Simulation summary

Task: estimate the PET-OMat-S (machine-learned potential) result for Ag3AuZn (C2/c) (remark: without LO-TO splitting).
Answer: ω_max(Γ) 166 cm-1

Q: What does DFT (PBEsol) give for LiN3 (R-3m) (+3.38% shear strain between [0001] and [1-100]) (remark: without LO-TO splitting)?
A: The ω_max(Γ) is 2275 cm-1.
Experimentally, unstrained LiN3 (C2/m) has a highest zone-centre phonon of 2092 cm⁻¹ (infrared-active asymmetric azide stretch).

Q: What does SevenNet-0 (machine-learned potential) give for CsAgCdSe2 (I-4m2) (remark: without LO-TO splitting)?
A: The ω_max(Γ) is 139 cm-1.

Q: What does CHGNet 0.3.0 (machine-learned potential) give for GaCoF6 (R-3) (remark: without LO-TO splitting)?
A: The ω_max(Γ) is 509 cm-1.

Q: What does DFT (PBEsol) give for CsScH2P2O8 (P2_1/c) (remark: without LO-TO splitting)?
A: The ω_max(Γ) is 3356 cm-1.

Task: estimate the PET-OMat-S (machine-learned potential) result for ordered Hf0.5Zr0.25Ti0.25N (Pmmm) (remark: without LO-TO splitting).
Answer: ω_max(Γ) 544 cm-1

Q: What does DFT (PBEsol) give for 9R-BaGeO3 (R-3m) (remark: without LO-TO splitting)?
A: The ω_max(Γ) is 715 cm-1.

Task: estimate the PET-MAD-S 1.6 (machine-learned potential) result for RbMgLiTe2 (I-4m2) (remark: without LO-TO splitting).
Answer: ω_max(Γ) 314 cm-1